1. wurtzite BeO (P63mc), (10-10) surface, 11.7 Å film: PW91 conduction band minimum below the vacuum level 1.4 eV [experiment: BeO (P63mc): electron affinity 1.5 eV]
2. MgInAl2Si2 (Pmn21), (100) surface, slab thickness = 6.0 Å: PET-MAD-S 1.6 (machine-learned potential) E_surf 0.7 J m-2
3. WMoTe4 (Pm), sheet, 1 layer: PBE+D3(BJ) density of states at the Fermi level 0.197 states/eV per atom
4. W2MoN3 (P-6m2), neutral nitrogen vacancy (next to 6 W), supercell size: 24 atoms: DFT-PBEsol electronic density of states near the Fermi level (within about 0.4 eV) 0.487 states/eV per atom
5. ordered Ba0.5Sr0.5TiO3 (P4mm): DFT-PBE length of lattice vector a 3.967 Å, unit-cell edge length c 8.195 Å
6. cubic RbCdF3 (Pm-3m): DFT (r2SCAN) length of lattice vector a 4.429 Å [experiment: a = 4.398 Å]
7. ordered Si0.5Sn0.125Ge0.375 (P-43m): PET-OMat-S (machine-learned potential) polycrystalline transverse sound velocity 3.393 km/s, θD from the mean sound velocity 390.7 K
8. ordered GaSe0.5S0.5 (P3m1), two-dimensional crystal, 1 layer thick: DFT (r2SCAN) (remark: doubtful) IP 6.4 eV
9. Be3CS (P3m1), neutral beryllium vacancy (6-fold site), 35-atom supercell, -1.2% in-plane biaxial strain, (0001)-oriented in the ordered crystal's frame, pure-element reservoirs: rSCAN (remark: doubtful: it includes the strain energy of another functional's geometry) ΔEf 2.3 eV
10. Ta (Im-3m), (110) surface, slab thickness = 7.0 Å: DFT (LDA) electronic density of states near the Fermi level (within about 0.2 eV) 1.307 states/eV per atom
11. ZrSiS (P4/nmm), titanium-on-zirconium substitution, -2.4% (001) epitaxial strain, dopant fraction 1/8: revTPSS (remark: doubtful: it includes the strain energy of another functional's geometry) energy of substitution 0.7 eV
12. Sn2PbSiGe4 (Pm): AM05 (remark: doubtful: it includes the strain energy of another functional's geometry) ΔEf 0.2 eV atom⁻¹
13. ordered Cs0.5K0.5Ag2Cl2I0.5Br0.5 (Pm), neutral hydrogen interstitial, supercell size: 24 atoms: DFT-PBEsol maximum host-atom displacement Δr_max 1.900 Å
14. fluorite HfO2: DFT-PBE length of lattice vector a 5.072 Å, density 10.71 g/cm^3, average nearest-neighbor distance ⟨dNN⟩ 2.196 Å, mean bond length at the Hf site for 8-fold coordination 2.196 Å [experiment: a = 5.12 Å (fluorite), density 10.3 g/cm³ (fluorite, high-temperature phase)]
15. calcite LuBO3 (R-3c), Ge substituting for B, 1 in 6: DFT-PBE length of lattice vector a 4.992 Å, unit-cell edge length c 16.19 Å, average distance from the impurity site to the 3 nearest atoms 1.805 Å, volumetric strain based on volume per atom 2.835 %
16. 3R-CaSi2, (10-11) surface, slab thickness = 12.9 Å: DFT (r2SCAN) (remark: doubtful: it includes the strain energy of another functional's geometry) E_surf 1.0 J m-2
17. WMo2 (Fmmm), (001) surface, 20.2 Å film: PET-OMAD-S (machine-learned potential) E_surf 3.0 J m-2
18. MgCd2SeTe2 (P3m1), (11-20) surface, 6.8 Å film: HSE06@PBE calculated VBM–CBM gap 2.4 eV
19. fcc Cu, (110) surface, slab thickness = 6.3 Å: DFT (LDA) (remark: doubtful: it includes the strain energy of another functional's geometry) E_surf 2.0 J m-2 [experiment: Cu (fcc, Fm-3m): mean surface energy 1.7 J/m²]
20. Be (P63/mmc), (11-20) surface, 10.2 Å film: DFT-PBEsol (remark: doubtful: it includes the strain energy of another functional's geometry) E_surf 2.3 J m-2 [experiment: Be (hcp, P63/mmc): mean surface energy 1 J/m²]
21. Ti3Si3N8 (P-6), Ga substituting for Ti, 1 in 6: DFT (LDA) (remark: doubtful: it includes the strain energy of another functional's geometry) energy of substitution 3.8 eV
22. MoVS3Te (Pm), sheet, 1 layer: PBE+D3(BJ) (remark: doubtful: the average over energy may be far from the value at the Fermi level itself, and can even change the other way) electronic density of states near the Fermi level (within about 0.2 eV) 0.683 states/eV per atom
23. cubic perovskite LiBaF3: AM05 calculated largest spacing between adjacent energy levels near the Fermi level 6.652 eV, calculated E_gap (HOMO-LUMO) 6.652 eV [experiment: optical gap 10.08 eV (single crystal, VUV absorption edge)]
24. Fe2CoNi (Cmcm): EAM (force field) (remark: doubtful: it relaxed to a cell whose proportions differ from the given one's by over 8%) wavenumber of the lowest-lying optical phonon at the Brillouin zone centre (negative if imaginary) 73.07 1/cm
25. wurtzite InN, (11-20) surface, slab thickness = 7.1 Å: DFT-PBEsol calculated VBM–CBM gap 0.5 eV [experiment: bulk InN (P63mc): band gap 0.7 eV (photoluminescence)]
26. B13C2 (R-3m), neutral boron vacancy (next to 2 C), supercell size: 30 atoms: DFT-PBEsol electronic density of states near the Fermi level (within about 0.4 eV) 0.138 states/eV per atom
27. Ga3YN4 (P-43m), Zn substituting for Y, 1 in 4: DFT-PBEsol calculated largest spacing between adjacent energy levels near the Fermi level 1.416 eV, calculated E_gap (HOMO-LUMO) 0.000 eV
28. InAu2Bi (P-6m2), Al substituting for In, 1 in 8: DFT (r2SCAN) (remark: doubtful) energy of substitution 0.3 eV
29. W2Mo5, (001) film, about 10 Å thick ({411} on the underlying cubic axes), with Ta for the outermost Mo: optB88-vdW electronic density of states near the Fermi level (within about 0.2 eV) 0.893 states/eV per atom
30. alpha-Ti, (0001) surface, slab thickness = 13.9 Å: SCAN electronic density of states near the Fermi level (within about 0.2 eV) 1.371 states/eV per atom
31. CdSnS3 (R32): DFT-PBEsol (remark: doubtful) electronic density of states near the Fermi level (within about 0.4 eV) 0.030 states/eV per atom
32. TiPtSe4 (P-3m1): PBE+D3(BJ) ΔEf -0.7 eV atom⁻¹